Calculated properties

| Formula | Space group | Case | Method | Remark | Result | experimental value |
|---|---|---|---|---|---|---|
| SnGe$_9$ | R3m | neutral $\mathrm{Va_{Ge}}$ (site 7 of 9), supercell of 30 atoms | DFT (r2SCAN) | - | density of states within about 0.4 eV of the Fermi energy 0.211 states/eV per atom | - |
| Zr3N2 | R-3c | (0001) surface, 7.9 Å film | PET-OMat-S (machine-learned potential) | - | surface energy 2.2 J/m² | - |
| TiSi5C6 | P3m1 | neutral Si-on-C antisite (site 4 of 6), 48-atom cell, from the pure elements | DFT (PBE) | doubtful: it includes the strain energy of another functional's geometry | energy of formation 4.4 eV | - |
| MoSeTe | R3m | - | DFT (LDA) | - | E$_{form}$ -0.4 eV/atom | - |
| W$_4$S$_7$Se | P3m1 | - | HSE06+D3(BJ) | - | theoretical largest energy gap near the Fermi level 1.284 eV; theoretical energy separation between the highest filled and lowest empty states 1.284 eV | - |
| ε-GaTe | - | free-standing 2D crystal, layer count 3 | DFT (PBE) | - | theoretical E$_g$ (direct) 0.966 eV | GaTe (P63/mmc): smallest direct gap 1.45 eV (film, optical transmission) |
| AlB$_2$N$_3$ | Imm2 | (100) slab, 8.2 Å thick film | DFT (PBE) | - | E$_{vac}$ − E$_{CBM}$ 3.2 eV | - |
| AgSb$_2$AlSe$_5$ | P3m1 | free-standing 2D crystal, layer count 2 | rev-vdW-DF2 | - | average nearest-neighbor distance 2.729 Å; distance between the outermost atomic planes 29.08 Å; average spacing between neighboring layers 15.84 Å | - |
| rock-salt YS | Fm$\bar{3}$m | (001) slab, 21.8 Å thick film | DFT (LDA) | - | vacuum work function 2.8 eV | - |
| bcc Fe | - | (110) slab, 10.0 Å thick film | DFT (PBE) | - | net spin moment 2.4 Bohr magnetons per atom | - |
| SnPb2Mg3Se6 | C2/m | (010) surface, 18.5 Å film | DFT (r2SCAN) | - | surface energy 0.5 J/m² | - |
| SrCeO3 | P3m1 | neutral O vacancy (9-fold site), 45-atom cell | DFT (r2SCAN) | - | total magnetization of the cell 2 μ_B; maximum local spin moment 0.335 μ_B | - |
| MoW$_2$TaS$_8$ | P1 | - | DFT (LDA) | doubtful: it includes the strain energy of another functional's geometry | ΔH$_{mix}$ relative to W$_3$MoS$_8$ (Cm) and Ta$_3$MoS$_8$ (Cm) -3.991 meV atom⁻¹ | - |
| V2CO | R-3m | - | DFT (PBEsol) | - | E$_{form}$ -1.3 eV/atom | - |
| HfZrVSe6 | P3m1 | sheet, 1 layer | PBE+D3(BJ) | doubtful | vacuum work function 5.5 eV | - |
| ZrGe$_2$SiO$_8$ | Cmmm | (010) slab, 9.6 Å thick film | DFT (PBE) | - | E$_{vac}$ − E$_{CBM}$ 4.9 eV | - |
| Sb4S3Te3 | C2/m | sheet, 2 layers | HSE06@PBE | - | IP 5.1 eV | - |
| V$_2$MgO$_6$ | C2/m | - | DFT (r2SCAN) | - | E$_{form}$ -2.7 eV/atom | formation enthalpy -526.19 kcal/mol (298 K) |
| tetragonal WSi$_2$ | - | (110) slab, 9.0 Å thick film | AM05 | - | density of states within about 0.2 eV of the Fermi energy 0.463 states/eV per atom | - |
| Al$_3$GaPSb$_3$ | Cm | (010) slab, 8.5 Å thick film | PET-MAD-S 1.6 (machine-learned potential) | - | surface energy 0.6 J/m² | - |
| SnO | - | neutral $\mathrm{Va_{Sn}}$ in a sheet, 36-atom simulation cell, O-rich chemical potentials | DFT (LDA) | - | energy of formation 0.6 eV | - |
| MoSi$_2$C$_3$ | P3m1 | neutral $\mathrm{Va_{Mo}}$ (site 1 of 2), vs. pure elements, 48 atoms/cell | revPBE | doubtful: it includes the strain energy of another functional's geometry | energy of formation 3.3 eV | - |
| HfAl$_2$PbO$_6$ | P$\bar{3}$m1 | (11$\bar{2}$0) slab, 5.2 Å thick film | DFT (LDA) | - | E$_{vac}$ − E$_{CBM}$ 3.1 eV | - |
| Al$_2$SeS | Pmn2$_1$ | (100) slab, 9.4 Å thick film | DFT (r2SCAN) | - | IP 5.4 eV | - |
| TiTaO$_4$ | Cmmm | - | DFT (r2SCAN) | - | density of states within about 0.4 eV of the Fermi energy 0.438 states/eV per atom; spin polarization ratio near the Fermi energy 68.77 %; maximum local spin moment 0.574 μ_B | - |
| MoW$_2$S$_6$ | - | free-standing 2D crystal | HSE06@PBE | - | IP 6.0 eV | - |
| Al$_2$Co$_3$Ir$_3$ | P$\bar{6}$m2 | $\mathrm{Ni_{Co}}$, with 11.1% nickel | DFT (PBEsol) | - | a-axis length 5.335 Å; lattice parameter c 4.104 Å; average distance from the dopant site to its 12 nearest neighbors 2.615 Å; change in average atomic volume -0.032 % | - |
| Zn$_2$HgS$_2$Se | Imm2 | (100) slab, 3.9 Å thick film | DFT (PBEsol) | - | surface energy 0.3 J/m² | - |
| Ta$_2$BP | R$\bar{3}$m | (11$\bar{2}$0) slab, 5.0 Å thick film | DFT (PBE) | - | vacuum work function 4.2 eV | - |
| Ru$_2$NbTa | P4/mmm | (110) slab, 8.6 Å thick film | DFT (r2SCAN) | - | vacuum work function 4.7 eV | - |
| Ni$_2$Co$_3$Ru | P3m1 | - | DFT (PBEsol) | - | a-axis length 2.526 Å; lattice parameter c 11.95 Å; density ρ 9.935 g/cm3; average nearest-neighbor distance 2.443 Å; shortest interatomic distance 2.420 Å | - |
| NbW$_2$S$_4$Se$_2$ | Cm | free-standing 2D crystal, 1 monolayer | optB88-vdW | - | vacuum work function 5.8 eV | - |